Simulation summary

compound; space group; system; functional; remark; result; experiment
HfMnIrRh; F-43m, cubic; -; PET-OMat-S (machine-learned potential); -; "polycrystalline P-wave velocity 4.278 km/s; vt (polycrystal) 2.011 km/s; θD from elastic constants 268.2 K"; -
CsAuF6; R-3, rhombohedral; -; r2SCAN; -; "unit cell dimension c 7.973 Å; mass density 5.175 g/cm³; mean nearest-neighbour (NN) spacing 2.060 Å"; c = 8 Å (powder XRD)
Cs2PuBr5Cl; Cm, monoclinic; -; TM; doubtful: it includes the strain energy of another functional's geometry; enthalpy of mixing ΔH_mix from the P-3m1 end members Cs2PuCl6 and Cs2PuBr6 1.245 meV/atom; -
ZnCdSi2As4; I-4, tetragonal; -; r2SCAN; -; "softest optical mode frequency at q = 0 (negative if unstable) 63.44 cm⁻¹; direction-averaged lattice contribution to the thermal conductivity at 300 K 10.87 W/mK; phonon thermal conductivity perpendicular to the c-axis at 300 K 11.17 W/mK; c-axis lattice thermal conductivity at 300 K 10.28 W/mK; mean phonon thermal conductivity κph at 300 K, excluding phonon-isotope scattering 11.16 W/mK"; -
Zr6WPt; I4/mmm, tetragonal; -1.6% strain applied along the [110] axis; r2SCAN; -; softest optical mode frequency at q = 0 (negative if unstable) 98.91 cm⁻¹; -
Lu2BiAsO8; C2, monoclinic; -; r2SCAN; -; conduction-band effective mass 0.54 m_e; -
WHfTiO6; P312, trigonal; -; PBEsol; -; "cell parameter a 5.107 Å; unit cell dimension c 4.395 Å; mass density 8.467 g/cm³; mean nearest-neighbour (NN) spacing 1.998 Å"; -
CsK2RbAu2P2; Pm, monoclinic; +1% (001) biaxial strain; r2SCAN; -; mean atomic volume 31.2 Å³ per atom; -